DFT results

formula & symmetry & functional & remark & result & experiment \\
\hline
Li$_{2}$InGaO$_{4}$ & P-6m2, No. 187 & MACE-MPA-0 (machine-learned potential) & without LO-TO splitting & highest-frequency Γ mode without LO–TO splitting 852 cm-1 & - \\
elpasolite Rb$_{2}$KVF$_{6}$ & - & DFT (PBEsol) & - & calculated density 3.600 g/cm3; average nearest-neighbor distance 2.231 angstrom; unit-cell parameter a 8.845 angstrom; mean bond length between the V site and its 6 nearest neighbours 1.935 angstrom & density = 3.59 g/cm³ (elpasolite, powder), a = 8.855 Å \\